Computed values

crystal; symmetry; system; method; theoretical Eg (direct) [eV]; observed
CdTe (cadmium telluride); -; slab cut parallel to the (110) plane, about 9 Å thick, with S for the outermost Te; DFT-r2SCAN; 1.428; -
ordered Hg0.5Mg0.5Te (11-20); #160; 6.9 Å film; HSE06@PBE; 1.980; -
matlockite-type BaFI (100); -; 6.9 Å film; HSE06@PBE; 4.088; -
ZnHgCdS3 (010); #44; 7.9 Å film; PBE0@PBE; 3.011; -
Na4H3F (110); #123; 9.5 Å film; HSE06@PBE; 4.318; -
BN (boron nitride); #187; nanosheet, 3 layers; DFT-HSE06; 5.930; BN (hexagonal (layered), P63/mmc): smallest direct gap 6.42 eV (film, 300 K, photocurrent excitation spectroscopy)
BiSbS2I2; Pmn21; sheet, 1 layer; PBE+D3; 1.593; -
ordered SnS1.4Se0.6; #8; nanosheet, 1 layer; vdW-DF-cx; 0.963; -